Calculated properties

At the WC level, Li4SiCO6 (C2) (remark: doubtful: it relaxed to a cell whose proportions differ from the given one's by over 8%) shows a formation energy from the elements of -2.06 eV atom⁻¹.

At the PBEsol level, FeCoNi (P3m1) (on the lattice of FeCoPd) shows a magnetic moment per atom of 1.68 μB/atom. When unstrained Fe0.333Co0.333Ni0.333 (alloy, Fm-3m) is measured, the saturation moment per atom is 1.702 μB (5 K, SQUID magnetometry).

According to PBE+U, LiMnAs2O7 (C2, #5) has a magnetic moment per atom of 0.00 μB/atom.

According to LDA, Cu2ZnGeTe4 (I-42m, #121) (+3% uniaxial strain parallel to [001]) has a lowest q = 0 optical phonon frequency ν_opt (minus sign if imaginary) of 55.33 cm^-1.

At the PET-MAD-S 1.6 (machine-learned potential) level, Ga2AlP3 (P3m1, #156) shows a formation energy from the elements of -0.59 eV atom⁻¹.

According to GW (G0W0 from PBEsol), MgZn2S2Se (P3m1, #156) ((0001) plane strained biaxially by +1.5%) has a computed min. direct gap of 2.516 eV.

According to MACE-MPA-0 (machine-learned potential), AgSbSeTe (P3m1) (remark: without LO-TO splitting) has a highest phonon wavenumber at q = 0 (without LO–TO splitting) of 139 cm^-1.

At the PBE+D3(BJ) level, VPtSe4 (C2/m, #12) shows an average volume per atom of 20.0 Å^3/atom.

According to PBE, CaNi2GaSi (I4mm, #107) has a mass density of 5.183 g/cc, an avg. NN distance r_NN of 2.479 angstrom, a lattice parameter along the a axis of 4.062 angstrom, a length of lattice vector c of 9.913 angstrom and an average Ca-site bond length (22 nearest neighbors) of 3.383 angstrom.

At the LDA (VWN) level, B2 MnAu (Pm-3m) shows a density of states N(E) averaged over approximately E_F ± 0.4 eV of 0.639 states/eV per atom and a largest on-site spin moment of 3.776 μB. Measurements on MnAu (body-centred tetragonal, c/a < 1, P4/mmm) find an ordered moment of 4.2 μB (for Mn).

According to GFN1-xTB (tight binding), a two-dimensional (2D) nanosheet of C (carbon) (in-plane uniaxial ε = +1%, ⊥ shortest lattice translation) has a lowest q = 0 optical phonon frequency ν_opt (minus sign if imaginary) of 771.6 cm^-1.

According to MACE-MPA-0 (machine-learned potential), CrPO2S2 (Cmmm) (remark: doubtful: it relaxed to a cell whose proportions differ from the given one's by over 8%) has a lowest q = 0 optical phonon frequency ν_opt (minus sign if imaginary) of 96.76 cm^-1.

According to PBE, Cd5ZnS5Se (P3m1, #156) (at a pressure of 1.5 GPa) has a ΔV/V_0 of -2.642 %.

According to PET-OMat-S+D3(BJ) (machine-learned potential), Al2SeS (P-6m2, #187) ((0001) plane strained biaxially by -0.8%) has an E(ε) − E(0) of 1.170 meV atom⁻¹ and a mean in-plane stress σ_∥ (positive = tensile) of -1.043 GPa.

According to PBE, RuMn3N (C2) (remark: not the ground state; doubtful) has a magnetic moment per atom of 0.70 μB/atom.

According to PBE, a two-dimensional (2D) nanosheet of NiCl2 (nickel chloride) (constrained to the ZnCl2 lattice) (remark: without LO-TO splitting) has a highest phonon wavenumber at q = 0 (without LO–TO splitting) of 249 cm^-1.

At the PBEsol level, ZrSiO4 (zirconium silicate) (P2, #3) shows a formation energy from the elements of -3.00 eV atom⁻¹. Experiment gives ZrSiO4 (zircon, I41/amd) a formation enthalpy of -2033.4 kJ/mol (298 K).

According to HSE06@PBE, ZrGeO4 (zirconium germanate) (P2/c, #13) has a computed band gap E_g of 5.21 eV.

According to PBE, Pb3HfZr2O9 (Cmmm) (remark: doubtful) has a hole effective mass (harmonic mean over directions) of 0.486 m_e.

At the SevenNet-l3i5 (machine-learned potential) level, Ta2Cr2TiC5 (I4/mmm, #139) shows a G_Hill of 148.2 GPa, a Hill-averaged Young's modulus of 374.7 GPa, an elastic stiffness constant C11 of 470.2 GPa, an elastic stiffness constant C12 of 235.2 GPa, an elastic stiffness constant C13 of 92.61 GPa and an elastic stiffness constant C33 of 602.7 GPa.

At the PET-OMAD-S (machine-learned potential) level, anatase (titanium dioxide) shows an elastic stiffness constant C44 of 38.42 GPa, an isotropic Poisson ratio (VRH) of 0.370, an aggregate compressional wave velocity V_P of 8.194 km/s, a transverse wave speed c_T in a polycrystalline solid of 3.718 km/s and a Debye temperature from elastic constants of 556.2 K. In the lab, TiO2 (phase not stated) shows a Debye temperature of 760 K (calorimetric, low-temperature limit). In the lab, TiO2 (rutile, P42/mnm) shows a Poisson's ratio of 0.278, a longitudinal speed of sound of 9.2 km/s (single crystal, 298 K, Hill average from single-crystal constants, Brillouin scattering) and a transverse speed of sound of 5.14 km/s (polycrystal, Hill average from single-crystal data).

At the r²SCAN level, Cs3Rb5O4 (R3m) (remark: doubtful) shows a hole effective mass (harmonic mean over directions) of 5.440 m_e.

At the PBE level, InB3P4 (R3m) shows a formation energy from the elements of -0.15 eV atom⁻¹.

At the PBEsol level, xenotime-type scandium phosphate (+1.5% uniaxial strain parallel to [110]) shows an average volume per atom of 10.5 Å^3/atom. Experiment gives unstrained ScPO4 (I41/amd) a volume of 10.50 Å³/atom (diffraction).